Simulation summary

Calculations on tetragonal CsMn2P2 (#139) with GGA-PBE yield a DOS near EF (about ±0.2 eV) of 0.658 states/eV per atom, a DOS spin polarization near EF of -68.15 % and a maximum local spin moment of 1.876 μ_B. As measured, it has an ordered moment of 2.94 μB (for Mn, 3.5 K, neutron powder diffraction).
Calculations on monoclinic TiVSiGe (#6) (-1.6% biaxial strain in the (010) plane) with GGA-PBEsol yield a DOS near EF (about ±0.2 eV) of 0.707 states/eV per atom, a mean Fermi speed of 3.252 10⁵ m/s, an E(ε) − E(0) of 3.208 meV/atom and an average in-plane stress (tensile positive) of -1.919 GPa.
With vdW-DF-cx, we obtain for trigonal TaWCrC (#164) a DOS near EF (about ±0.2 eV) of 0.798 states/eV per atom.
Calculations on Cr3Si-type Mo3Si with GGA-PBE yield a DOS near EF (about ±0.2 eV) of 0.489 states/eV per atom.
With DFT-LDA, we obtain for TiTaSiGe (Pmmm) (+2% uniaxial strain along [100], other dimensions held) a DOS near EF (about ±0.2 eV) of 0.503 states/eV per atom.
Calculations on tetragonal Ni2NH (#115) with GGA-PBE (remark: doubtful) yield a DOS near EF (about ±0.2 eV) of 0.215 states/eV per atom.
Calculations on rhombohedral MnSnO3 (#161) (+2% biaxial strain in the (0001) plane) with DFT-LDA (remark: doubtful) yield a DOS near EF (about ±0.2 eV) of 0.096 states/eV per atom.
Calculations on tetragonal NaAsTe2 (#127) (at 4.5 GPa) with optB88-vdW yield a DOS near EF (about ±0.2 eV) of 0.533 states/eV per atom.
Calculations on Ti2WSi2Ge4 (C2) (+2.4% uniaxial strain along [010]) with WC yield a DOS near EF (about ±0.2 eV) of 0.314 states/eV per atom.
Calculations on rhombohedral NaSn2As2 (#166) (+1.5% biaxial strain in the (0001) plane) with GGA-PBE yield a DOS near EF (about ±0.2 eV) of 0.347 states/eV per atom.
Calculations on tetragonal HfSiTe (#129) (-1.5% uniaxial strain along [110]) with PBE+D3(BJ) yield a DOS near EF (about ±0.2 eV) of 0.193 states/eV per atom, an E(ε) − E(0) of 2.801 meV/atom and an applied uniaxial stress (σ > 0 for tension) of -2.894 GPa.
With GGA-PBE, we obtain for rhombohedral In4AuSb5 (#160) a DOS near EF (about ±0.2 eV) of 0.436 states/eV per atom.
Calculations on monoclinic ordered Sr0.5Ca0.5Ni2As2 (#12) (+1% uniaxial strain along [100]) with GGA-PBE yield a DOS near EF (about ±0.2 eV) of 0.523 states/eV per atom.
With GGA-PBE, we obtain for rhombohedral ordered In0.5Al0.5Bi (#160) (remark: doubtful) a DOS near EF (about ±0.2 eV) of 0.042 states/eV per atom.
Calculations on a freestanding sheet of ordered Hf0.5Zr0.5Se1.5Te0.5 (+0.5% biaxial strain in its plane) with GGA-PBEsol (remark: doubtful) yield a DOS near EF (about ±0.2 eV) of 0.121 states/eV per atom.
With vdW-DF2, we obtain for tetragonal MgCu (#99) (remark: doubtful) a DOS near EF (about ±0.2 eV) of 0.328 states/eV per atom.